Simulation summary

| crystal | space group | case | method | result | measured |
|---|---|---|---|---|---|
| InGaAlAs3 | P3m1 | - | DFT-PBEsol | shear modulus (Hill average) 35.08 GPa; Young's modulus (Hill average) 89.12 GPa; elastic constant C11 116.3 GPa; elastic constant C12 40.23 GPa; elastic constant C13 34.76 GPa | - |
| NbTa5N6 | P-6 | - | PET-OMAD-S (machine-learned potential) | shear modulus (Hill average) 176.2 GPa; Young's modulus (Hill average) 439.7 GPa; elastic constant C11 483.5 GPa; elastic constant C12 206.5 GPa; elastic constant C13 153.5 GPa; elastic constant C33 622.5 GPa | - |
| WMoCo2 | Cmmm | - | PET-OMat-S (machine-learned potential) | shear modulus (Hill average) 111.4 GPa; Young's modulus (Hill average) 291.5 GPa; Poisson's ratio (Hill average) 0.309; longitudinal speed of sound in a polycrystal 5.640 km/s; transverse speed of sound in a polycrystal 2.966 km/s; elastic Debye temperature 419.5 K | - |
| FeVC | P3m1 | - | SevenNet-0 (machine-learned potential) | shear modulus (Hill average) 57.26 GPa; Young's modulus (Hill average) 157.0 GPa; elastic constant C11 293.2 GPa; elastic constant C12 166.2 GPa; elastic constant C13 160.8 GPa; elastic constant C33 262.6 GPa | - |
| W2MoTa | F-43m | - | SevenNet-0 (machine-learned potential) | shear modulus (Hill average) 41.62 GPa; Young's modulus (Hill average) 118.9 GPa; elastic constant C11 328.7 GPa; elastic constant C12 247.8 GPa; elastic constant C44 42.41 GPa; Poisson's ratio (Hill average) 0.428 | - |
| Sb2Te3 | R-3m | - | PBE+D3(BJ) | shear modulus (Hill average) 25.19 GPa; Young's modulus (Hill average) 62.57 GPa; elastic constant C11 80.61 GPa; elastic constant C12 20.55 GPa; elastic constant C13 28.19 GPa; elastic constant C33 52.68 GPa | shear modulus 18 GPa (polycrystal, 300 K, resonant ultrasound), Young's modulus 45 GPa (polycrystal, 300 K, resonant ultrasound) |
| perovskite MnTlF3 | - | on the lattice of KMnF3 | DFT-PBE | shear modulus (Hill average) 26.04 GPa; Young's modulus (Hill average) 70.18 GPa; elastic constant C11 118.3 GPa; elastic constant C12 55.87 GPa; elastic constant C44 23.06 GPa; largest spin moment on one atom 4.194 μB | unstrained MnTlF3 (Pm-3m): ordered moment 4.9 μB (for Mn, neutron powder diffraction) |
| ZrGeO4 | I-4m2 | - | MACE-MPA-0 (machine-learned potential) | shear modulus (Hill average) 53.04 GPa; Young's modulus (Hill average) 143.6 GPa; elastic constant C11 256.5 GPa; elastic constant C12 108.1 GPa; elastic constant C13 129.5 GPa; elastic constant C33 229.0 GPa | - |
| SnSSe | P3m1 | on the lattice of GeSSe | PBE+D3(BJ) | shear modulus (Hill average) 32.81 GPa; Young's modulus (Hill average) 85.64 GPa; elastic constant C12 63.86 GPa; elastic constant C13 34.75 GPa; elastic constant C33 83.81 GPa | - |
| ZnSe | - | - | r2SCAN+D4 | shear modulus (Hill average) 27.70 GPa; Young's modulus (Hill average) 73.03 GPa; elastic constant C11 90.76 GPa; elastic constant C12 55.16 GPa; elastic constant C44 37.26 GPa | shear modulus 29.1 GPa, Young's modulus 70.3 GPa (polycrystal, CVD material), C11 82.6 GPa (cubic), C12 48.81 GPa (cubic, single crystal, 298 K), C44 40 GPa (zincblende, 298 K) |
| InS | P6_3/mmc | - | PBE+D3(BJ) | shear modulus (Hill average) 16.73 GPa; Young's modulus (Hill average) 42.61 GPa; elastic constant C11 75.21 GPa; elastic constant C12 25.64 GPa; elastic constant C13 14.14 GPa | - |
| 8H-SiC | - | started as P63mc | PET-MAD-S 1.6 (machine-learned potential) | shear modulus (Hill average) 172.0 GPa; Young's modulus (Hill average) 403.2 GPa; elastic constant C11 452.9 GPa; elastic constant C12 108.3 GPa; elastic constant C13 53.79 GPa; elastic constant C33 507.7 GPa | SiC (phase not stated): shear modulus 169 GPa (296 K, listed among synthetic fibers), Young's modulus 420 GPa (297 K, CVD) |
| GaIn2Te2Se | Immm | - | PET-MAD-S 1.6 (machine-learned potential) | shear modulus (Hill average) 21.56 GPa; Young's modulus (Hill average) 55.39 GPa; Poisson's ratio (Hill average) 0.285; longitudinal speed of sound in a polycrystal 3.326 km/s; transverse speed of sound in a polycrystal 1.825 km/s; elastic Debye temperature 201.7 K | - |
| Al3ScO6 | Pm | - | MACE-MPA-0 (machine-learned potential) | shear modulus (Hill average) 39.67 GPa; Young's modulus (Hill average) 108.7 GPa; Poisson's ratio (Hill average) 0.370; longitudinal speed of sound in a polycrystal 7.476 km/s; transverse speed of sound in a polycrystal 3.398 km/s; elastic Debye temperature 517.2 K | - |
| Y2O3 | P-4m2 | - | DFT-r2SCAN | shear modulus (Hill average) 47.94 GPa; Young's modulus (Hill average) 126.6 GPa; elastic constant C11 199.4 GPa; elastic constant C12 109.5 GPa; elastic constant C13 56.68 GPa | Y2O3 (Ia-3): shear modulus 66.3 GPa (single crystal, 295 K, Brillouin spectroscopy), Young's modulus 173 GPa (polycrystal, 293 K) |
| fluorite ZrO2 | - | - | LAK | shear modulus (Hill average) 109.5 GPa; Young's modulus (Hill average) 286.1 GPa; elastic constant C11 546.8 GPa; elastic constant C12 95.47 GPa; elastic constant C44 64.40 GPa | Young's modulus 210 GPa (cubic), C11 410 GPa (cubic, single crystal), C12 110 GPa (cubic, single crystal, Y2O3-stabilised, 4-20 wt% Y2O3), C44 60 GPa (cubic, single crystal, Y2O3-stabilised, 4-20 wt% Y2O3); ZrO2 (monoclinic, P21/c): shear modulus 96.3 GPa (polycrystal, 298 K) |